TiSiC2 (R3m, rhombohedral) by rev-vdW-DF2 -> average volume per atom 12 Å^3/atom
TiSiO4 (P2/c, monoclinic) by MS2 -> average volume per atom 10 Å^3/atom
Zn5CdMg2O8 (R3m, rhombohedral) by DFT (PBE) -> average volume per atom 13 Å^3/atom
TaNS (C2/m, monoclinic) by DFT (PBEsol) -> average volume per atom 19 Å^3/atom
AlGaIn5N7 (R3m, rhombohedral), +1.2% biaxial strain in the (0001) plane by MACE-MPA-0 (machine-learned potential) -> average volume per atom 15 Å^3/atom
KAsF6 (R-3, rhombohedral) by DFT (PBE) (remark: doubtful) -> average volume per atom 18 Å^3/atom; vs lab value: KAsF6 (R-3m): volume 14.11 Å³/atom (diffraction)
C15 Bi2K by TPSS -> average volume per atom 37 Å^3/atom
TaLaBa2O6 (C2/m, monoclinic), +1% biaxial strain in the (001) plane by PET-MAD-S 1.6 (machine-learned potential) -> average volume per atom 16 Å^3/atom